Computed values

CaPt3S4 (space group Pm-3n) | HSE06 hybrid DFT | calculated least direct gap: 0.44 eV
Ca$_3$YO$_4$ (space group C2/m) | r2SCAN meta-GGA | least plasma energy over polarisations: 3.71 eV | ratio of the second-greatest to the greatest of the three principal plasma energies: 0.92 | share of sunlight that a flat surface absorbs: 42 % | transmittance of daylight through a film 10 nm thick: 95 % | plasmonic quality −ε1/ε2 at 633 nm: 1.96 | reflectance at 633 nm: 63 %
LuVNi2SnGe (space group P-4m2), temperature: 300 | Boltzmann equation in PET-MAD, on a structure that the potential relaxed and DFT didn't | share of the lattice thermal conductivity that is tunnelling between modes at 300 K by the Boltzmann equation in a learned potential: 1.34 % | share of the heat-carrying phonons' scattering that is by four-phonon collisions at 300 K by the Boltzmann equation in a learned potential: 2.7 % | free path beyond which half of the heat is carried at 300 K by the Boltzmann equation in a learned potential: 34.7 nm | lattice thermal conductivity along a at 300 K by the Boltzmann equation in a learned potential: 9.11 W/(m K) | lattice thermal conductivity along b at 300 K by the Boltzmann equation in a learned potential: 9.11 W/(m K) | lattice thermal conductivity along c at 300 K by the Boltzmann equation in a learned potential: 6.98 W/(m K)
(11$\bar{2}$6) AlGe$_8$As surface (space group R3m) | r2SCAN+rVV10 | surface energy: 1.25 J/m2
CdAlBiTe (space group R3m) | r2SCAN+rVV10 | bulk modulus: 44 GPa
chalcopyrite AgGaS$_2$ (space group I$\bar{4}$2d) | r2SCANh | electronic permittivity: 5.80 | lowest optical vibration at Γ: 37 cm⁻¹ | highest vibration at Γ, with the longitudinal shift: 397 cm⁻¹; vs lab value: electronic permittivity 5.7 (optical reflectivity)
Zr$_4$WGe$_3$ (space group P$\bar{3}$1m) | r2SCAN meta-GGA | formation energy: -0.72 eV/atom
MgAl2S4 (space group I-4) | r2SCAN, at 300 K with vibrations | volume at 300 K with vibrations by r2SCAN: 22.34 Å³ per atom; vs lab value: MgAl2S4 (Pnma): volume 19.10 Å³/atom (diffraction)
Be2GeO4 (space group R-3), (21-31) surface | r2SCAN meta-GGA | ionization energy: 7.80 eV
AgAlSe$_2$ (space group P2$_1$3) | r2SCAN+rVV10 | volume: 24.4 Å³/atom; vs lab value: AgAlSe2 (I-42d): volume 23.83 Å³/atom (diffraction)
NiTaO$_4$ (space group I4$_1$md), temperature: 300 | Boltzmann equation in the hybrid HSE06 (remark: without scattering by spins) | mean lattice thermal conductivity at 300 K by the Boltzmann equation in HSE06: 10.70 W/(m K) | lattice thermal conductivity in its worst direction at 300 K by the Boltzmann equation in HSE06: 9.44 W/(m K) | ratio of the best direction's lattice thermal conductivity to the worst's at 300 K by the Boltzmann equation in HSE06: 1.40
LaZnON (space group R3m) | HSE06 hybrid DFT | calculated band gap: 3.11 eV
Rb2TiF5 (space group P4/mmm) | r2SCAN+rVV10 | density: 3.45 g/cm³ | cohesive energy: 4.78 eV/atom
Li3CuS8 (space group C2/m) | r2SCAN meta-GGA | net magnetic moment: 0.00 μB/atom
NaCa3Gd4Ti3Ta4NbO28 (space group P1) | r2SCAN meta-GGA | bulk modulus: 168 GPa
GaSi$_2$AsTe$_6$ (space group R3) | HSE06 hybrid DFT | calculated least direct gap: 1.08 eV